- SrHfS3 (P4mm): WC calculated direct band gap 1.152 eV
- anatase-type ZrO2: SCAN electron band mass 0.64 m0
- FeI2, 2D sheet: DFT-PBE length of lattice vector a 4.019 Å, average nearest-neighbour interatomic distance 2.826 Å, thickness excluding van der Waals radii 3.226 Å, smallest first-neighbour distance of iron 2.826 Å, maximum distance from Fe to its first-shell neighbors 2.826 Å
- B2CoNi (P4/mmm): DFT-PBE crystal density 7.373 g/cm^3, average nearest-neighbour interatomic distance 2.150 Å, length of lattice vector a 2.512 Å, cell length c 4.968 Å, mean bond length between the B site and its 14 nearest neighbours 2.312 Å
- Si4C3Ge (P3m1): optB88-vdW volume per atom 13.6 Å3/atom
- Ba2SI2 (Ibam), -3% uniaxial strain along [010]: DFT-PBE length of lattice vector a 8.853 Å, unit-cell parameter b 13.09 Å, cell length c 7.939 Å, crystal density 4.048 g/cm^3, average nearest-neighbour interatomic distance 3.188 Å, smallest first-neighbour distance of barium 2.996 Å
- ordered Cd0.25Zn0.75S (P3m1), +1% biaxial strain in the (0001) plane: PET-OMAD-S (machine-learned potential) energy relative to the unstrained structure 1.641 meV atom⁻¹, average in-plane normal stress (+ tensile, − compressive) 1.284 GPa
- Rb3NbO8 (I-42m), -1.5% biaxial strain in the (100) plane: MACE-MPA-0 (machine-learned potential) energy relative to the unstrained structure 1.783 meV atom⁻¹, average in-plane normal stress (+ tensile, − compressive) -1.097 GPa
- Sn2CdZnO4 (P4/mmm): DFT-PBEsol volume per atom 13.8 Å3/atom
- WSeTe (P63mc), -1% uniaxial strain along [11-20]: TASK harmonic mean of the directional hole effective masses 0.850 m0
- ordered In0.75Al0.25Sb (Pmm2), +1.5% biaxial strain in the (100) plane: DFT-PBEsol length of lattice vector a 4.491 Å, unit-cell parameter b 9.205 Å, cell length c 6.481 Å, crystal density 5.321 g/cm^3, average nearest-neighbour interatomic distance 2.755 Å, smallest first-neighbour distance of indium 2.811 Å
- NiCu2 (I4/mmm): DFT (LDA) lowest q = 0 optical phonon frequency ν_opt (minus sign if imaginary) 170.3 1/cm
- TiNbGe2Si2 (C2), -1% uniaxial strain along [100]: PET-MAD-S 1.6 (machine-learned potential) energy relative to the unstrained structure 1.183 meV atom⁻¹, σ (uniaxial, tension positive) -2.550 GPa
- ordered Mg0.5Zn0.5Cl2 (P-4m2), +1% uniaxial strain along [110]: PET-MAD-S 1.6+D3(BJ) (machine-learned potential) volume per atom 24.6 Å3/atom
- GeSb2S4, 2D sheet, on the lattice of GeSb2Se4: DFT (LDA) (remark: doubtful) work function φ 5.45 eV
- YScO3 (P3m1): DFT-PBE (remark: doubtful: it includes the strain energy of another functional's geometry) enthalpy of formation -3.54 eV/atom
- FePtNi (P3m1), +1.6% biaxial strain in the (11-20) plane: DFT-PBEsol N(E) within ~0.2 eV of EF 0.878 states/eV per atom, average Fermi velocity 3.958 10⁵ m/s, near-EF spin polarization -58.49 %, largest local magnetic moment (spin contribution) 2.797 μ_B
- Mg6Mn16Ge6Si (Fm-3m): DFT-PBE largest local magnetic moment (spin contribution) 2.550 μ_B
- BaSnS2 (P21/c): DFT (LDA) volume per atom 27.1 Å3/atom [measured: volume = 28.57 Å³/atom (diffraction)]
- VOF3 (P21/c), +0.75% biaxial strain in the (010) plane: DFT (LDA) harmonic mean of the directional hole effective masses 6.293 m0
- In2Ga2N3As (Pm): GFN1-xTB (tight binding) lowest q = 0 optical phonon frequency ν_opt (minus sign if imaginary) 37.37 1/cm
- Sb2STe2, 2D sheet, -1.2% biaxial strain in its plane: DFT (r2SCAN) electron band mass 0.18 m0
- ordered In0.4Al0.6As0.8Sb0.2 (R3m), -0.8% uniaxial strain along [11-20]: DFT-PBEsol energy relative to the unstrained structure 0.449 meV atom⁻¹, σ (uniaxial, tension positive) -0.680 GPa
- ordered Hf0.2Zr0.8N (C2/m), +1.5% shear strain between [010] and [100]: MACE-MPA-0 (machine-learned potential) energy relative to the unstrained structure 1.386 meV atom⁻¹, σ_shear 2.443 GPa